Computed values

Task: estimate the DFT-LDA result for the strontium zirconium titanium oxide Sr$_{2}$ZrTiO$_{6}$ in P4/mmm (at 2 GPa).
Answer: cell volume per atom 13 Å³/atom

Q: What does PET-OMAD-S (machine-learned potential) give for B2 PdAl (at 20 GPa)?
A: The cell volume per atom is 13 Å³/atom.

Task: estimate the GFN1-xTB (tight binding) result for the titanium molybdenum carbide Ti$_{4}$MoC$_{5}$ in R$\bar{3}$m (+0.5% uniaxial deformation along [0001]).
Answer: cell volume per atom 10 Å³/atom

Task: estimate the GGA-PBE result for fcc metallic rhodium (at 7.5 GPa).
Answer: cell volume per atom 14 Å³/atom
In experiments on Rh (Fm-3m) at ambient pressure, the volume is 13.75 Å³/atom (diffraction).

Q: What does rigid-ion Morse (force field) give for the magnesium zinc oxide MgZnO$_{2}$ in Cm (biaxially strained by -1% in the (001) plane)?
A: The cell volume per atom is 12 Å³/atom.

Q: What does GGA-PBE give for the Ru-Rh-Al compound RuRh$_{2}$Al$_{3}$ in Cmmm?
A: The cell volume per atom is 13 Å³/atom.

Q: What does GGA-PBEsol give for one-dimensional long-period superstructure PdCu3 in P4/mmm (at 1.5 GPa)?
A: The cell volume per atom is 12 Å³/atom.
In the lab, PdCu3 (P4mm) at ambient pressure shows a volume of 12.61 Å³/atom (diffraction).

Q: What does PET-OMAD-S (machine-learned potential) give for the Zr-V-W compound ZrVW in Imma?
A: The cell volume per atom is 17 Å³/atom.

Task: estimate the revPBE result for rutile (titanium(IV) oxide) (biaxially strained by -0.5% in the (001) plane).
Answer: cell volume per atom 11 Å³/atom
In experiments on unstrained TiO2 (P42/mnm), the volume is 10.38 Å³/atom (diffraction).

Task: estimate the DFT-LDA result for mercury(II) telluride in P3$_{2}$21 (-2.25% uniaxial deformation along [1$\bar{1}$00]).
Answer: cell volume per atom 29 Å³/atom
In experiments on unstrained HgTe (F-43m), the volume is 34.01 Å³/atom (diffraction).

Q: What does GGA-PBE give for the rhenium manganese ruthenium boride ReMn$_{9}$Ru$_{3}$B in P6$_{3}$/mmc?
A: The cell volume per atom is 14 Å³/atom.

Q: What does r2SCAN+D3(BJ) give for AuAlTeSe in Pmm2?
A: The cell volume per atom is 25 Å³/atom.

Q: What does GGA-PBEsol give for the magnesium zinc telluride MgZn$_{3}$Te$_{4}$ in Amm2 (biaxially strained by +1.5% in the (001) plane)?
A: The cell volume per atom is 30 Å³/atom.

Task: estimate the BLYP+D3 result for ZnTe in F-43m (+1.2% biaxial strain in the (001) plane).
Answer: cell volume per atom 30 Å³/atom
Measurements on unstrained ZnTe (F-43m) find a volume of 28.22 Å³/atom (diffraction).

Task: estimate the LAK result for the tungsten silicide WSi in Cmmm.
Answer: cell volume per atom 15 Å³/atom

Q: What does PET-MAD-S 1.6 (machine-learned potential) give for defect chalcopyrite zinc selenogallate?
A: The cell volume per atom is 24 Å³/atom.

Task: estimate the GGA-PBEsol result for titanium orthosilicate in Cmmm.
Answer: cell volume per atom 9 Å³/atom

Task: estimate the DFT-LDA result for the Nb-Mo-Ir-Pt compound Nb$_{2}$Mo$_{4}$IrPt in Pm (+1.6% uniaxial deformation along [010]).
Answer: cell volume per atom 16 Å³/atom

Task: estimate the PET-OMAD-S+D3(BJ) (machine-learned potential) result for MoSSe in P$\bar{6}$m2 (P$\bar{6}$m2 ordered phase, 5% dissimilar pairs).
Answer: cell volume per atom 17 Å³/atom

Task: estimate the r²SCAN result for Cd$_{4}$CCl$_{4}$ in I4/mmm.
Answer: cell volume per atom 19 Å³/atom

Task: estimate the GGA-PBEsol result for TaSi4C5 in P3m1.
Answer: cell volume per atom 11 Å³/atom

Q: What does PET-MAD-S 1.6 (machine-learned potential) give for HfZrSi2Se8 in Pmm2 (at 7.5 GPa)?
A: The cell volume per atom is 21 Å³/atom.

Q: What does rev-vdW-DF2 give for W$_{4}$Se$_{5}$Te$_{3}$ in Pm?
A: The cell volume per atom is 23 Å³/atom.

Q: What does r2SCAN+rVV10 give for rock-salt tantalum(IV) carbide in Fm$\bar{3}$m (biaxially strained by -3% in the (001) plane)?
A: The cell volume per atom is 11 Å³/atom.
Experimentally, unstrained TaC (Fm-3m) has a volume of 11.04 Å³/atom (diffraction).